formula, symmetry, system, theory, result, observed
Be4SeTe3, "Amm2, no. 38", -, DFT-HSE06, lattice parameter a 3.912 Å; cell length b 9.589 Å; c-axis lattice parameter 9.384 Å; mass per unit volume 4.697 g/cm³; average nearest-neighbor distance 2.341 Å; shortest Be–neighbor distance in the first coordination shell 2.288 Å, -
wurtzite-derived Mg2N3P, -, -, DFT-r2SCAN, lattice parameter a 9.712 Å; cell length b 5.645 Å; c-axis lattice parameter 4.692 Å; mass per unit volume 3.140 g/cm³; average nearest-neighbor distance 1.777 Å, "a = 9.705 Å (powder X-ray diffraction, on the paper's own axes)"
Ag4Rh, "I4/m, no. 87", uniaxially strained by +1.2% along [001], DFT-r2SCAN, lattice parameter a 6.331 Å; c-axis lattice parameter 4.119 Å; mass per unit volume 10.75 g/cm³; average nearest-neighbor distance 2.817 Å; shortest Rh–neighbor distance in the first coordination shell 2.830 Å; maximum first-shell bond length around rhodium 2.864 Å, -
BaVNiP2, I-4m2, -, DFT-r2SCAN, lattice parameter a 3.904 Å; c-axis lattice parameter 12.78 Å; mass per unit volume 5.266 g/cm³; average nearest-neighbor distance 2.527 Å, -
h-MgO, P63/mmc, -, DFT-r2SCAN, lattice parameter a 3.479 Å; c-axis lattice parameter 4.175 Å; mass per unit volume 3.059 g/cm³; average nearest-neighbor distance 2.009 Å; shortest O–neighbor distance in the first coordination shell 2.009 Å; maximum first-shell bond length around oxygen 2.087 Å, "MgO (periclase, Fm-3m): density = 3.6 g/cm³ (298 K)"
LaNi2P2, I4/mmm, +2% biaxial strain in the (001) plane, DFT-r2SCAN, lattice parameter a 4.071 Å; c-axis lattice parameter 9.466 Å; mass per unit volume 6.737 g/cm³; average nearest-neighbor distance 2.475 Å; shortest La–neighbor distance in the first coordination shell 3.121 Å; maximum first-shell bond length around lanthanum 3.145 Å, "unstrained LaNi2P2 (I4/mmm): a = 4.014, c = 9.647 Å (room-temperature powder XRD)"
PtY, "P6_3/mmc, no. 194", -, DFT-PBEsol, lattice parameter a 4.353 Å; c-axis lattice parameter 5.573 Å; mass per unit volume 10.31 g/cm³; average nearest-neighbor distance 2.830 Å, -
Mg3Nb2O8, "C2/m, no. 12", uniaxially strained by -1.5% along [001], DFT-HSE06, lattice parameter a 10.47 Å; cell length b 6.108 Å; c-axis lattice parameter 5.101 Å; mass per unit volume 4.222 g/cm³; average nearest-neighbor distance 1.896 Å; shortest Nb–neighbor distance in the first coordination shell 1.826 Å, -
Al2As3In2Sb, "R3m, no. 160", uniaxially strained by +1% along [1-100], DFT-r2SCAN, lattice parameter a 4.267 Å; c-axis lattice parameter 41.75 Å; mass per unit volume 4.800 g/cm³; average nearest-neighbor distance 2.547 Å; shortest As–neighbor distance in the first coordination shell 2.449 Å; maximum first-shell bond length around arsenic 2.639 Å, -
CaMgP2Sr, "Cmc2_1, no. 36", -, DFT-r2SCAN, lattice parameter a 4.270 Å; cell length b 16.60 Å; c-axis lattice parameter 7.031 Å; mass per unit volume 2.851 g/cm³; average nearest-neighbor distance 2.737 Å; avg. distance from P to its 6 NNs 2.875 Å, -
orthorhombic O4SnW, -, -, DFT-HSE06, lattice parameter a 5.652 Å; cell length b 11.70 Å; c-axis lattice parameter 5.032 Å; mass per unit volume 7.314 g/cm³; average nearest-neighbor distance 1.881 Å; shortest Sn–neighbor distance in the first coordination shell 2.184 Å, "a = 5.627, b = 11.649, c = 4.997 Å (diffraction, on the paper's own axes)"
InOTi3, "Pm-3m, no. 221", -, DFT-PBEsol, lattice parameter a 4.154 Å; mass per unit volume 6.359 g/cm³; average nearest-neighbor distance 2.249 Å; avg. distance from O to its 6 NNs 2.077 Å, -
CaO2, Pna21, -3% biaxial strain in the (001) plane, DFT-r2SCAN, lattice parameter a 6.825 Å; cell length b 3.473 Å; c-axis lattice parameter 6.083 Å; mass per unit volume 3.320 g/cm³; average nearest-neighbor distance 1.774 Å; shortest Ca–neighbor distance in the first coordination shell 2.338 Å, "CaO2 (Pna21): a = 7.103, b = 3.594, c = 5.926 Å (synchrotron powder X-ray diffraction, on the paper's own axes); unstrained CaO2 (I4/mmm): density = 3.23 g/cm³"
CrHf2In, "Cmmm, no. 65", -, DFT-r2SCAN, lattice parameter a 4.696 Å; cell length b 4.697 Å; c-axis lattice parameter 6.881 Å; mass per unit volume 11.46 g/cm³; average nearest-neighbor distance 2.846 Å; avg. distance from Cr to its 8 NNs 2.774 Å, -
Al4AsGa2Sb5, "P3m1, no. 156", -, DFT-r2SCAN, lattice parameter a 4.302 Å; c-axis lattice parameter 21.05 Å; mass per unit volume 4.581 g/cm³; average nearest-neighbor distance 2.612 Å, -
Ag2BaBr8, "I422, no. 97", uniaxially strained by +2% along [110], DFT-PBEsol, lattice parameter a 7.678 Å; c-axis lattice parameter 11.73 Å; mass per unit volume 4.768 g/cm³; average nearest-neighbor distance 2.582 Å; shortest Ag–neighbor distance in the first coordination shell 2.511 Å; maximum first-shell bond length around silver 2.525 Å, -
Ga2TeSe, R3m, -, r2SCAN+D3(BJ), lattice parameter a 3.921 Å; c-axis lattice parameter 24.72 Å; mass per unit volume 5.236 g/cm³; average nearest-neighbor distance 2.496 Å, -
Al2PSb, "P3m1, no. 156", uniaxially strained by +3% along [11-20], DFT-r2SCAN, lattice parameter a 4.103 Å; c-axis lattice parameter 6.758 Å; mass per unit volume 3.418 g/cm³; average nearest-neighbor distance 2.455 Å; shortest P–neighbor distance in the first coordination shell 2.382 Å; maximum first-shell bond length around phosphorus 2.499 Å, -
S2Sb2Se, "R-3m, no. 166", at 4.5 gigapascals, r2SCAN+D3(BJ), lattice parameter a 3.860 Å; c-axis lattice parameter 26.74 Å; mass per unit volume 5.582 g/cm³; average nearest-neighbor distance 2.694 Å; shortest Se–neighbor distance in the first coordination shell 2.922 Å; maximum first-shell bond length around selenium 2.922 Å, -
Au4V, "C2/m, no. 12", -, DFT-r2SCAN, lattice parameter a 9.203 Å; cell length b 3.993 Å; c-axis lattice parameter 6.515 Å; mass per unit volume 16.38 g/cm³; average nearest-neighbor distance 2.832 Å; cell angle beta (conventional cell) 134.7 °, -
Ga2PtRhTi2, "P-6m2, no. 187", +2.4% (0001) biaxial strain, DFT-r2SCAN, lattice parameter a 4.494 Å; c-axis lattice parameter 5.217 Å; mass per unit volume 9.704 g/cm³; average nearest-neighbor distance 2.576 Å; shortest Ti–neighbor distance in the first coordination shell 2.539 Å; maximum first-shell bond length around titanium 2.920 Å, -
Ag2CdGeSe2Te2, "Fmm2, no. 42", -, DFT-r2SCAN, lattice parameter a 8.563 Å; cell length b 8.822 Å; c-axis lattice parameter 12.40 Å; mass per unit volume 5.770 g/cm³; average nearest-neighbor distance 2.556 Å, -
Al2Co3La, "P6/mmm, no. 191", -, DFT-PBEsol, lattice parameter a 5.281 Å; c-axis lattice parameter 3.723 Å; mass per unit volume 6.827 g/cm³; average nearest-neighbor distance 2.513 Å; avg. distance from Co to its 8 NNs 2.523 Å, -
In3N2PSc6, "C2/m, no. 12", -, DFT-r2SCAN, lattice parameter a 5.872 Å; cell length b 10.18 Å; c-axis lattice parameter 7.743 Å; mass per unit volume 4.994 g/cm³; average nearest-neighbor distance 2.481 Å; cell angle beta (conventional cell) 104.7 °, -